Calculated properties

- thallium zinc titanium sulfide Tl2ZnTiS4 in C2/m, +4.5% shear strain between [100] and [010]: PET-MAD-S 1.6 (machine-learned potential) energy relative to the unstrained cell 2.853 meV/atom, shear stress 0.894 GPa
- silver chromium disulfide in R3m, spins alternating (10-11) planes: DFT (PBE) largest spin moment on one atom 2.967 μB; vs experiment: AgCrS2 (R3m): ordered moment 2.66 μB (for Cr, 1.5 K, neutron powder diffraction)